Calculated properties

Compound  Symmetry  Case  Functional  Result  lab value
triclinic Lu2B4O9  P-1, No. 2  -  HSE06  enthalpy of formation -2.95 eV/atom  -
hexagonal potassium sodium arsenide (K2NaAs)  P63/mmc, No. 194  -  r2SCAN+rVV10  density ρ 2.31 g/cm^3; energy above the convex hull of competing phases -22 meV per atom; cohesive energy (E_coh) 2.03 eV/atom  -
orthorhombic CoO2H  Pnnm, No. 58  -  PBE  cell volume per atom 7.0 Å³ per atom  CoO2H (P63/mmc): volume = 7.77 Å³/atom (diffraction)
monoclinic lanthanum manganese niobium oxide (La2MnNbO6)  P21/c, No. 14  -  r2SCAN+U  enthalpy of formation -3.21 eV/atom  -
orthorhombic copper magnesium oxide (Cu3Mg5O8)  Pccm, No. 49  -  r2SCAN  net magnetic moment μ 0.00 μB/atom  -
Zn2AlPN4  I-42m  -  r2SCANh  enthalpy of formation -0.81 eV/atom  -
tetragonal cesium mercury gallium sulfide (CsHg2GaS4)  I-42m, No. 121  -  r2SCAN+rVV10  enthalpy of formation -0.64 eV/atom  -
tetragonal Cu2IBr  P-4m2, No. 115  -  r2SCAN+rVV10  density ρ 5.67 g/cm^3; energy above the convex hull of competing phases 47 meV per atom; cohesive energy (E_coh) 3.03 eV/atom  -
orthorhombic barium bismuth arsenide (Ba3BiAs)  Pnma, No. 62  -  r2SCAN  cell volume per atom 45.5 Å³ per atom  -
trigonal lead bismuth telluride (Pb2Bi2Te5)  P-3m1, No. 164  -  r2SCAN+rVV10  enthalpy of formation -0.36 eV/atom  formation enthalpy = -225 kJ/mol, or -0.259 eV/atom
trigonal magnesium tantalum oxide (Mg3Ta6O11)  P-3m1, No. 164  -  r2SCAN  density ρ 9.38 g/cm^3; energy above the convex hull of competing phases 2 meV per atom; cohesive energy (E_coh) 6.89 eV/atom  -
monoclinic lithium silver titanium oxide (LiAg3Ti2O6)  C2/m, No. 12  -  r2SCAN  density ρ 5.94 g/cm^3; energy above the convex hull of competing phases -46 meV per atom; cohesive energy (E_coh) 5.12 eV/atom  -
tetragonal magnesium nickel oxide (MgNiO2)  P4/mmm, No. 123  -  r2SCAN+U  density ρ 5.20 g/cm^3; energy above the convex hull of competing phases -5 meV per atom  -
orthorhombic lithium yttrium nickel antimonide (Li3Y2Ni2Sb3)  Imm2, No. 44  non-spin-polarized  r2SCAN  enthalpy of formation -0.75 eV/atom  -
rhombohedral lithium rhodium sulfide (LiRhS2)  R-3m, No. 166  -  r2SCAN  density ρ 4.54 g/cm^3; energy above the convex hull of competing phases 47 meV per atom; cohesive energy (E_coh) 4.16 eV/atom  -
orthorhombic potassium iron oxide (KFeO2)  Pna21, No. 33  transition: Néel  r2SCAN disordered spins, mean field  MFA antiferromagnetic ordering temperature T_N from disordered magnetic moments 1692 K  -
rhombohedral lithium magnesium phosphide (Li4MgP2)  R-3m, No. 166  -  r2SCAN  enthalpy of formation -0.77 eV/atom  -
triclinic H2S3Cl3F3  P1, No. 1  -  r2SCAN+rVV10  enthalpy of formation -0.85 eV/atom  -
orthorhombic silver tantalum iodide (AgTaI6)  C2221, No. 20  -  HSE06  calculated lowest direct bandgap 1.50 eV  -
orthorhombic BiCdO2Cl  Amm2, No. 38  -  r2SCAN+rVV10  density ρ 6.88 g/cm^3; cohesive energy (E_coh) 3.56 eV/atom  -
trigonal intermetallic TiFeBe4  P-3m1, No. 164  -  r2SCAN  density ρ 3.94 g/cm^3; cohesive energy (E_coh) 4.30 eV/atom; electronic density of states at the Fermi level N(E_F) 0.34 per eV per atom  -
monoclinic cadmium titanium oxide (CdTiO3)  P21/c, No. 14  -  HSE06  calculated lowest direct bandgap 4.48 eV  CdTiO3 (Pnma): band gap = 2.8 eV (powder, diffuse reflectance)
trigonal Sr5Bi2Te2S6  P-3m1, No. 164  -  r2SCAN+rVV10  density ρ 5.00 g/cm^3; energy above the convex hull of competing phases 9 meV per atom; cohesive energy (E_coh) 4.32 eV/atom  -
orthorhombic cesium silver chloride (CsAgCl2)  Cmcm, No. 63  -  HSE06  calculated lowest direct bandgap 4.24 eV  -
monoclinic sodium magnesium tin sulfide (Na2MgSnS4)  P2/m, No. 10  -  r2SCAN+rVV10  calculated lowest direct bandgap 1.33 eV  -
orthorhombic thallium silver sulfide (TlAgS2)  Pna21, No. 33  -  r2SCAN+rVV10  enthalpy of formation -0.20 eV/atom  -
NaCl-type MnTe  -  -  r2SCAN+rVV10  site magnetic moment (max.) 4.38 μB; μ_0M_s 0.00 T; lowest energy among non-FM spin configurations, referenced to FM -85 meV per magnetic atom  MnTe (P63/mmc): ordered moment = 4.62 μB (single crystal, for Mn, 2 K, single-crystal neutron diffraction)
cubic zirconium iridium boride (ZrIr3B)  Pm-3m, No. 221  -  PBE  shear elastic modulus 100 GPa; Young's modulus of elasticity 265 GPa  -
kesterite Ag2FeSnS4  -  -  r2SCAN  net magnetic moment μ 0.00 μB/atom  -
tetragonal rubidium indium sulfide (RbInS2)  I4/mcm, No. 140  -  r2SCAN+rVV10  net magnetic moment μ 0.00 μB/atom  -
tetragonal rubidium platinum chloride (Rb2PtCl4)  P4/mmm, No. 123  -  HSE06  calculated lowest direct bandgap 3.50 eV  -
BiSnO2Br  I4mm  -  r2SCAN+rVV10  density ρ 7.36 g/cm^3; energy above the convex hull of competing phases 49 meV per atom; cohesive energy (E_coh) 3.98 eV/atom  -